Simulation summary

HfSTe (space group P3m1), sheet, 1 layer
functional: PBE+D3(BJ)
work function φ: 4.73 eV

L12 YIn3, (111) facet, t_film = 10.5 Å
functional: r2SCAN meta-GGA
work function φ: 4.03 eV

VCo2NiSi2 (space group Pmn21, No. 31), (100) facet, t_film = 7.3 Å
functional: DFT (PBE)
work function φ: 4.68 eV

VMoPt4 (space group C2/m), (100) surface, 16.8 Å film
functional: DFT (PBE)
work function φ: 5.35 eV

FePtPd2Ni2 (space group C2, No. 5), (100) facet, t_film = 4.3 Å
functional: r2SCAN meta-GGA
work function φ: 5.01 eV

AlB2-type scandium diboride, (10-11) facet, t_film = 10.7 Å
functional: DFT-LDA
work function φ: 4.01 eV
experiment: ScB2 (P6/mmm): work function = 2.9 eV (298 K)

cubic tantalum carbide, (001) facet, t_film = 8.9 Å
functional: DFT (PBEsol)
work function φ: 3.61 eV
experiment: work function = 4.3 eV ((001) face, experiment quoted from Aizawa)

W3Mo (space group Cmmm, No. 65), (010) facet, t_film = 6.7 Å
functional: WC
work function φ: 5.05 eV